Calculated properties

formula, space group, case, measured, theory, remark, magnetization M [μ_B/atom]
Co5Te8, C2/m, -, -, N12, -, 0.05
CdCr2Te4, Fd-3m, -, -, BLYP, -, 0.85
GaGe3Mn4, R3, -, -, DFT-PBEsol, -, 0.81
Br6Cs2KV, Fm-3m, antiferromagnetic order between adjacent (001) planes, -, DFT-HSE06, -, 0.00
FeIKO6, P312, under 5 GPa pressure, -, LDA+U, doubtful: it relaxed to a cell whose proportions differ from the given one's by over 8%, 0.44
FeLiO3Zn, C2, -, -, DFT-PBEsol, doubtful: it relaxed to a cell whose proportions differ from the given one's by over 8%, 0.00
Al2Fe7, P-3m1, -, -, BEEF-vdW, -, 1.61
Cu2Si2U, P4/nmm, -, "Cu2Si2U (I4/mmm): net moment 0.35 μB/atom (at 2 K, by magnetisation measurements, on a single crystal)", AM05, -, 0.43
Co3Mo, R-3m, -, -, DFT-r2SCAN, -, 0.39
AlCu4Ti5, P4/mmm, with the lattice vectors of Ti5Ru4Al, -, DFT-r2SCAN, -, 0.41
HfMn2O9Pb3, P-3m1, -, -, TASK, -, 0.00
CoNiSc6, Cmmm, -, -, BEEF-vdW, doubtful, 0.02
PbCa2CuSi2O8, P-3m1, -, -, DFT-PBEsol, -, 0.07
CoCu6Ni, P-6m2, -, -, DFT-PBEsol, -, 0.20
WCrCo6, Pmm2, -, -, DFT-PBEsol, doubtful, 0.30
FePd4Zn, P4/mmm, strained +3.6% in shear between [110] and [001], -, DFT-r2SCAN, not the ground state, 0.00
α-oxygen, -, -1.5% (100) biaxial strain, -, rVV10, -, 1.00
FeNi9Zn2, P4/mmm, -1% biaxial strain in the (001) plane, -, GAM, -, 0.61
IrAl2BiO8, Cmmm, on the lattice of IrIn2BiO8, -, rSCAN, -, 0.17
Mn2N (dimanganese nitride), Pnnm, +1% (001) biaxial strain, -, DFT-PBEsol, -, 1.23
Heusler MnNi2Sb, -, -, "saturation moment per atom 0.88 μB (L21, spontaneous magnetisation at 4.2 or 5 K)", DFT-PBEsol, -, 0.99
MnNa2O6Te, R3, magnetic ordering: ferromagnetic, -, DFT-r2SCAN, -, 0.30
Co4Fe2MnPt2, P3m1, +2% (0001) biaxial strain, -, DFT-r2SCAN, -, 1.93
C10H8Cl2CuI2N2, P-1, "[100] axis strained by +1.5%, remaining dimensions unchanged", -, optB88-vdW, -, 0.04
AgMnS2, P6_3/mmc, -, -, DFT-r2SCAN, doubtful: it relaxed to a cell whose proportions differ from the given one's by over 8%, 1.00
Fe2In, P-3m1, with the lattice vectors of Fe2Al, -, DFT-PBEsol, -, 1.41
K2NiF4-type O4Sr2V, -, "-1.5% biaxial strain parallel to (100), zero out-of-plane strain", -, DFT-HSE06, -, 0.14
Cu3Fe6Ir2Pd, P4/mmm, -, -, SCAN+rVV10, -, 1.44
SmNiO3, Pm-3m, -, -, DFT-PBEsol, -, 0.94
Mn3Se4Tl2, Fmmm, -, -, PBEsol+SOC, not the ground state, 1.02
NbO4Ti, I-4m2, -, -, SCAN, -, 0.12
Fe2O7V2, C2/c, -, -, DFT-PBEsol, -, 0.73